Calculated properties

monoclinic SnGeSi6 in No. 8 by HISS => volume 21.7 A^3/atom
orthorhombic germanium dioxide (GeO2) in No. 33, uniaxial ε_[100] = +1%, ε⊥ = 0 by HSE => calculated energy gap 5.64 eV [experiment: unstrained GeO2 (rutile, P42/mnm): band gap 4.68 eV (10 K, optical absorption)]
tetragonal lithium barium bismuth phosphide Li2BaBiP in No. 107 by GGA-PBEsol (remark: without LO-TO splitting) => top zone-centre optical mode 361 cm⁻¹
double perovskite AlLiK2H6 by r2SCAN+D3(BJ)-ATM => one-third of the trace of the high-frequency dielectric tensor 3.284, isotropically averaged refractive index n(λ → ∞) 1.812, birefringence Δn (ne − no) 0.000
tetragonal yttrium orthovanadate (YVO4) in No. 141, -1.5% biaxial strain parallel to (001) by GGA-PBEsol => frequency of the lowest Γ-point optical mode (negative values denote imaginary frequencies) 61.29 cm⁻¹, one-third of the trace of the high-frequency dielectric tensor 4.359, isotropically averaged refractive index n(λ → ∞) 2.088, birefringence Δn (ne − no) 0.203 [experiment: unstrained YVO4 (I41/amd): refractive index 1.97 (at 800 nm); unstrained YVO4 (tetragonal, I41/amd): size of the birefringence 0.23 (single crystal, at 589 nm)]
MoNbRuCu in P2/m by MACE-MPA-0 (machine-learned potential) => volume 15.0 A^3/atom
LuPdCuSn in F-43m by HSE => enthalpy of formation -0.75 eV atom⁻¹
rhombohedral titanium carbide Ti3C2 in No. 160 by GGA-PBEsol => enthalpy of formation -0.78 eV atom⁻¹
monoclinic Sn2Ge2Se3Te in No. 6, uniaxial ε_[010] = +4.5%, ε⊥ = 0 by HSE => calculated minimum direct band gap 1.092 eV
orthorhombic AlGa3PAs3 in No. 38 by HISS => volume 21.9 A^3/atom
SnPtS2Se2 in P-3m1, -1% biaxial strain in the (0001) plane by rev-vdW-DF2 => frequency of the lowest Γ-point optical mode (negative values denote imaginary frequencies) 29.61 cm⁻¹
rhombohedral magnesium mercury zinc telluride MgHgZn3Te5 in No. 160 by HSE => mass per unit volume 5.636 g/cm³, mean nearest-neighbor separation 2.693 Å, lattice parameter a 4.443 Å, cell parameter along the c axis 54.75 Å, average distance from the Te site to its 4 nearest neighbors 2.728 Å